Computed values

Formula  Symmetry  System  Method  Result  observed
cubic SnTe2  Pa-3  -1.5% biaxial strain in the (111) plane  r2SCAN  cell parameter a 7.587 Å; theoretical density 5.693 g/cm^3; average nearest-neighbour interatomic distance 2.912 Å; shortest Sn nearest-neighbour distance 3.174 Å; d_max from Sn to its first coordination shell 3.214 Å; (111) out-of-plane strain 2.378 %  -
orthorhombic ZrPdSi  Pnma  at 4 GPa  r2SCAN  cell parameter a 6.582 Å; lattice parameter b 3.871 Å; unit cell dimension c 7.561 Å; theoretical density 7.784 g/cm^3; average nearest-neighbour interatomic distance 2.559 Å; shortest Si nearest-neighbour distance 2.468 Å  ZrPdSi (Pnma): a = 6.59, b = 3.89, c = 7.57 Å (quoted from experiment, on the paper's own axes)
monoclinic NiPtAu2Ag4  Pm  +1.5% biaxial strain in the (001) plane  r2SCAN  cell parameter a 4.936 Å; lattice parameter b 2.901 Å; unit cell dimension c 9.362 Å; theoretical density 13.62 g/cm^3; average nearest-neighbour interatomic distance 2.778 Å; shortest Au nearest-neighbour distance 2.722 Å  -
PbSn2HgTe4  P2/m  -  r2SCAN  cell parameter a 7.778 Å; lattice parameter b 4.493 Å; unit cell dimension c 7.781 Å; theoretical density 7.513 g/cm^3; average nearest-neighbour interatomic distance 3.152 Å  -
monoclinic Sr2SnO4  P2_1/c  -0.8% uniaxial strain along [010]  r2SCAN  cell parameter a 6.110 Å; lattice parameter b 7.423 Å; unit cell dimension c 11.23 Å; theoretical density 5.153 g/cm^3; average nearest-neighbour interatomic distance 2.100 Å; shortest O nearest-neighbour distance 1.933 Å  -
Sc3Y2Ga2N7  R3m  -  r2SCAN  cell parameter a 3.237 Å; unit cell dimension c 54.43 Å; theoretical density 5.549 g/cm^3; average nearest-neighbour interatomic distance 2.252 Å; shortest Y nearest-neighbour distance 2.349 Å; d_max from Y to its first coordination shell 2.375 Å  -
hexagonal MnNiGe  P6_3/mmc  -  PBEsol  cell parameter a 4.010 Å; unit cell dimension c 5.163 Å; theoretical density 8.601 g/cm^3; average nearest-neighbour interatomic distance 2.404 Å  a = 4.066, c = 5.391 Å (MnGeNi type, hexagonal)
trigonal TaTi2O6  P312  -  r2SCAN  cell parameter a 5.058 Å; unit cell dimension c 4.392 Å; theoretical density 6.361 g/cm^3; average nearest-neighbour interatomic distance 1.997 Å  -
rhombohedral SnBiSe3  R-3  -1.6% biaxial strain in the (0001) plane  HSE06+D3  cell parameter a 6.911 Å; unit cell dimension c 21.30 Å; theoretical density 6.383 g/cm^3; average nearest-neighbour interatomic distance 2.618 Å; shortest Bi nearest-neighbour distance 2.939 Å; d_max from Bi to its first coordination shell 2.989 Å  -
hexagonal La2PdAs2  P6_3/mmc  +2% biaxial strain in the (0001) plane  r2SCAN  cell parameter a 4.487 Å; unit cell dimension c 14.90 Å; theoretical density 6.830 g/cm^3; average nearest-neighbour interatomic distance 2.916 Å; shortest La nearest-neighbour distance 3.132 Å; d_max from La to its first coordination shell 3.250 Å  -
UBiTe  P4/nmm  +1% biaxial strain in the (001) plane  PBEsol  cell parameter a 4.387 Å; unit cell dimension c 8.882 Å; theoretical density 11.16 g/cm^3; average nearest-neighbour interatomic distance 3.117 Å; shortest Te nearest-neighbour distance 3.124 Å; d_max from Te to its first coordination shell 3.174 Å  unstrained UBiTe (ZrSiS type, P4/nmm): a = 4.434, c = 9.157 Å
tetragonal HfMn2P2  I4/mmm  -  r2SCAN  cell parameter a 3.819 Å; unit cell dimension c 8.839 Å; theoretical density 9.023 g/cm^3; average nearest-neighbour interatomic distance 2.333 Å  -
monoclinic TiHf2NbO8  Cm  -1.2% uniaxial strain along [001]  r2SCAN  cell parameter a 10.90 Å; lattice parameter b 3.943 Å; unit cell dimension c 7.782 Å; theoretical density 6.636 g/cm^3; average nearest-neighbour interatomic distance 2.000 Å; shortest Nb nearest-neighbour distance 1.971 Å  -
rhombohedral Ni3Te4  R-3m  at 10 GPa  r2SCAN  cell parameter a 3.669 Å; unit cell dimension c 33.17 Å; theoretical density 8.843 g/cm^3; average nearest-neighbour interatomic distance 2.531 Å; shortest Te nearest-neighbour distance 2.489 Å; d_max from Te to its first coordination shell 2.609 Å  -
hexagonal FeZn2Al6  P-62m  +0.5% biaxial strain in the (0001) plane  r2SCAN  cell parameter a 7.125 Å; unit cell dimension c 2.997 Å; theoretical density 4.392 g/cm^3; average nearest-neighbour interatomic distance 2.528 Å; shortest Fe nearest-neighbour distance 2.428 Å; d_max from Fe to its first coordination shell 2.589 Å  -
monoclinic P4SO6  P2_1/c  at 2 GPa  r2SCAN+D3(BJ)  cell parameter a 7.987 Å; lattice parameter b 8.706 Å; unit cell dimension c 9.023 Å; theoretical density 2.668 g/cm^3; average nearest-neighbour interatomic distance 1.644 Å; shortest P nearest-neighbour distance 1.589 Å  -
rhombohedral Ru2RhNi2Ga5  R-3m  +1% uniaxial strain along [0001]  r2SCAN  cell parameter a 4.165 Å; unit cell dimension c 25.98 Å; theoretical density 9.841 g/cm^3; average nearest-neighbour interatomic distance 2.525 Å; shortest Ga nearest-neighbour distance 2.499 Å; d_max from Ga to its first coordination shell 3.000 Å  -
monoclinic Hf2Ti2SnS10  C2/m  +1.6% biaxial strain in the (100) plane  r2SCAN+D3(BJ)  cell parameter a 21.67 Å; lattice parameter b 3.604 Å; unit cell dimension c 8.605 Å; theoretical density 4.554 g/cm^3; average nearest-neighbour interatomic distance 2.466 Å; shortest Ti nearest-neighbour distance 2.389 Å  -
rhombohedral ordered Cd0.25Zn0.75S0.75Te0.25  R3m  -  PBEsol  cell parameter a 8.021 Å; unit cell dimension c 9.730 Å; theoretical density 4.891 g/cm^3; average nearest-neighbour interatomic distance 2.402 Å  -
hexagonal KSrCO3F  P-6m2  -  PBEsol  cell parameter a 5.238 Å; unit cell dimension c 4.695 Å; theoretical density 3.063 g/cm^3; average nearest-neighbour interatomic distance 1.829 Å; shortest F nearest-neighbour distance 2.347 Å; d_max from F to its first coordination shell 2.347 Å  a = 5.26, c = 4.696 Å
orthorhombic AlGaSSe2  Pmm2  -  HSE06  cell parameter a 6.994 Å; lattice parameter b 6.994 Å; unit cell dimension c 11.28 Å; theoretical density 3.450 g/cm^3; average nearest-neighbour interatomic distance 2.296 Å  -
orthorhombic FeCo2B  Pnma  -  PBEsol  cell parameter a 5.198 Å; lattice parameter b 6.485 Å; unit cell dimension c 4.348 Å; theoretical density 8.363 g/cm^3; average nearest-neighbour interatomic distance 2.035 Å  -
orthorhombic ordered Ga0.75Al0.25P0.5As0.5  Fmm2  -  HSE06  cell parameter a 7.870 Å; lattice parameter b 7.872 Å; unit cell dimension c 11.14 Å; theoretical density 4.311 g/cm^3; average nearest-neighbour interatomic distance 2.396 Å; shortest P nearest-neighbour distance 2.380 Å  -
tetragonal Fe3Co3Pd2  P4mm  -  PBEsol  cell parameter a 2.775 Å; unit cell dimension c 12.39 Å; theoretical density 9.703 g/cm^3; average nearest-neighbour interatomic distance 2.449 Å; shortest Fe nearest-neighbour distance 2.366 Å; d_max from Fe to its first coordination shell 2.850 Å  -